DFT results

- tetragonal Mg5PdAl (P4/mmm, No. 123), tin substituting for magnesium (Sn(Mg)) (14-fold site), 1 in 20: SevenNet-l3i5 (machine-learned potential) ΔE_sub 0.0 eV
- ScIn4GaN6 (P3), neutral In vacancy (site 1 of 2), 36-atom cell: GAM total magnetic moment per cell 3.001 μ_B, max. atomic spin moment m_s 0.585 μ_B
- hexagonal SrCuGe (P-6m2, No. 187), (11-20) surface plane, 6.2 Å film: r2SCAN+D3(BJ)+SOC (remark: doubtful: it includes the strain energy of another functional's geometry) surface energy 1.2 J m-2
- monoclinic HfSSe (C2/m, No. 12): HSE06+D3(BJ) calculated E_gap 1.4 eV
- monoclinic CdHgZn2S3Se (Cm, No. 8): HSE06 ΔE_f -0.7 eV per atom
- tetragonal TiNbV (P4/nmm, No. 129): HSE06 (remark: doubtful: it includes the strain energy of another functional's geometry) ΔE_f 0.1 eV per atom
- tetragonal NiGe4 (P4/nbm, No. 125): HSE06 calculated E_gap 0.0 eV
- rhombohedral BeZn4S3Te2 (R3m, No. 160): r2SCAN hole eff. mass (directional harmonic avg.) 0.329 m₀
- pyrite-type PbO2 (Pa-3), Ge substituting for Pb, 1 in 16: AM05 (remark: doubtful: it includes the strain energy of another functional's geometry) ΔE_sub -1.6 eV
- tetragonal ordered AuBr0.5I0.5 (P4_2cm, No. 101), atomically thin sheet, 1 layer: LDA (remark: doubtful) ionization energy 5.0 eV
- monoclinic SrAg2 (C2/c, No. 15): PBEsol cell volume per atom 25 Å^3/atom [measured: SrAg2 (Imma): volume = 25.57 Å³/atom (diffraction)]
- tetragonal MgAgCu (P4/nmm, No. 129): TASK DOS near E_F (about ±0.2 eV) 0.271 states/eV per atom
- monoclinic Y3In3Ga2N8 (Pm, No. 6), neutral indium vacancy (V(In)) (site 3 of 3), 32-atom cell: r2SCAN average displacement of first-nearest-neighbor atoms away from the defect site 0.239 Å, maximum host-atom displacement 0.277 Å
- hexagonal Y3NiZn2Al3 (P-62m, No. 189), (10-10) surface plane, 18.0 Å film: optB86b-vdW DOS near E_F (about ±0.2 eV) 0.763 states/eV per atom
- ilmenite NiTiO3 (R-3, No. 148), lead substituting for nickel (Pb(Ni)), 1 in 8: r2SCAN (remark: not the ground state) ΔE_sub 1.7 eV
- tetragonal PtPd12Bi3 (P4/mmm, No. 123), neutral palladium vacancy (V(Pd)) (site 3 of 5), 32-atom cell, from the pure elements: optB88-vdW (remark: doubtful: it includes the strain energy of another functional's geometry) E_f 0.3 eV